Calculated properties

| formula | symmetry | functional | volume per atom [Å³ per atom] | expt. |
|---|---|---|---|---|
| tetragonal CdBeSi2P4 | I-42m, #121 | r²SCAN+rVV10 | 18.6 | - |
| Ag2In2TeS3 | C2 | DFT-r2SCAN | 26.7 | - |
| tetragonal Y2S | P4/nmm, #129 | DFT-r2SCAN | 25.9 | - |
| orthorhombic Rh3CaSi2 | Imma, #74 | DFT-r2SCAN | 15.9 | - |
| rhombohedral Sb2AsSe2 | R-3m, #166 | r²SCAN+D4 | 25.6 | - |
| LiCr2B6 | P6/mmm | DFT-PBEsol | 7.4 | - |
| hexagonal Ta2Ba4O9 | P-6, #174 | DFT-HSE06 | 17.4 | Ta2Ba4O9 (P63/m): volume 17.83 Å³/atom (diffraction) |
| rhombohedral IrDy6O12 | R-3, #148 | r²SCAN+rVV10 | 13.3 | - |